Calculated properties

When the (100) surface of La3Zn (Pm-3m) is calculated with r²SCAN, the E_surf is 0.79 J m⁻². When NiCaGeH (#129) is calculated with linear response in PBEsol, the electron-phonon coupling constant λ is 0.36. We ran HSE06, on r2SCAN's cells on InAsF6 (R-3) and found that its pressure coefficient of the HSE06 band gap is -209.2 meV per GPa and its V(dE_g/dV) from HSE06 is 4.04 eV. We ran GGA-PBE on MgWPt8 (P4/m) and found that its cell volume per atom is 15.7 A^3/atom. We ran r2SCAN+rVV10 on matlockite-type lead bromofluoride and found that its mass density is 7.74 g/cm³, its signed distance to the hull of all other phases (positive above) is -44 meV per atom and its cohesive energy (E_coh) is 3.71 eV per atom. When LuLiSe2 (#141) is calculated with HSE, the E_f is -1.83 eV per atom. We ran r²SCAN on InPt2Mg (#139) and found that its net magnetization is 0.00 μ_B/atom. When cesium pentazolate (CsN5) (#8) is calculated with HSE, the cell volume per atom is 22.1 A^3/atom. When Cs2TlSrBr5 (C2/m) is calculated with r²SCAN, the E_f is -1.91 eV per atom. We ran r²SCAN on BaMn2P2 (P-3m1) and found that its cell volume per atom is 22.9 A^3/atom. When BaMn2P2 (I4/mmm) is measured, the volume is 21.29 Å³/atom (diffraction). When Co2TlTe2 (#139) is calculated with GGA-PBEsol, the net magnetization is 0.00 μ_B/atom. When AlSbTe (#46) is calculated with r2SCANh, the net magnetization is 0.00 μ_B/atom. When Na3Ba2V2Se8 (P1) is calculated with r²SCAN, the mass density is 4.04 g/cm³, the signed distance to the hull of all other phases (positive above) is 58 meV per atom and the cohesive energy (E_coh) is 3.79 eV per atom. We ran r²SCAN on InPt2K2 (#71) and found that its E_f is -0.35 eV per atom. When HfTlCsO3 (#63) is calculated with PBEsol, fully quasi-harmonic, the mean linear thermal expansion coefficient at 300 K (full QHA, PBEsol) is 25.5 ppm/°C. We ran HSE on NbI2Br2 (#8) and found that its theoretical energy band gap is 1.09 eV. We ran r2SCAN+U+rVV10 on Rb2CrCl4 (I4/mmm) (remark: the magnetic order is undecided) and found that its highest magnetic moment on any atom is 3.52 μB, its saturation magnetic polarisation J_s is 0.24 T, its absolute spin polarisation at the Fermi level is 100 % and its ferromagnetic stabilization energy relative to the lowest competing magnetic order is 0.0 meV per magnetic atom. Experimentally, it has an ordered moment of 3.8 μB (K2NiF4 type, for Cr, 4.3 K, neutron scattering). Experimentally, Rb2CrCl4 (phase not stated) has a saturation magnetisation of 0.227 T. When BaSi2As2 (#105) is calculated with HSE, the theoretical energy band gap is 0.81 eV. When Li2CdSnSe4 (Pmn21) is calculated with HSEsol, the theoretical energy band gap is 2.26 eV. Experimentally, Li2CdSnSe4 (Pna21) has a band gap of 2.2 eV (powder, diffuse reflectance). We ran r2SCAN+rVV10 on PtNa2Se2 (#12) and found that its min ω_opt(Γ) is 77 cm⁻¹ and its ω_max(Γ) without LO-TO splitting is 235 cm⁻¹. We ran r²SCAN on ReFeSrN4 (#112) and found that its net magnetization is 0.00 μ_B/atom. When NiCuTe2O8 (#14) is calculated with r²SCAN, the E_f is -1.02 eV per atom. When double perovskite RuNiNd2O6 is calculated with r2SCAN+U (remark: 4f moments left out), the highest magnetic moment on any atom is 1.66 μB, the saturation magnetic polarisation J_s is 0.00 T and the ferromagnetic stabilization energy relative to the lowest competing magnetic order is -19 meV per magnetic atom. We ran HSE on BeCO3·H2O (Pc) and found that its cell volume per atom is 9.4 A^3/atom. We ran r2SCANh on HfZr2O6 (Immm) and found that its theoretical minimum direct band gap is 5.02 eV, its mass density is 7.77 g/cm³ and its signed distance to the hull of all other phases (positive above) is 61 meV per atom. We ran GGA-PBE on LuSi2 (I41/amd) and found that its theoretical energy band gap is 0.00 eV. We ran r²SCAN on LiAuHfTe3 (P21/m) and found that its cell volume per atom is 28.1 A^3/atom. When AuNiMn2Sb2 (#156) is calculated with r²SCAN (remark: the magnetic order is undecided), the net magnetization is 0.00 μ_B/atom. We ran r²SCAN on Be4NiFe2Si2 (#70) and found that its E_f is -0.27 eV per atom. When TlRh5S8 (C2/m) is calculated with r²SCAN, the cell volume per atom is 18.7 A^3/atom. We ran r²SCAN on InAgAc2 (#123) and found that its E_f is -0.41 eV per atom. We ran r²SCAN on Cs3TlCl6 (F-43m) and found that its cell volume per atom is 37.3 A^3/atom.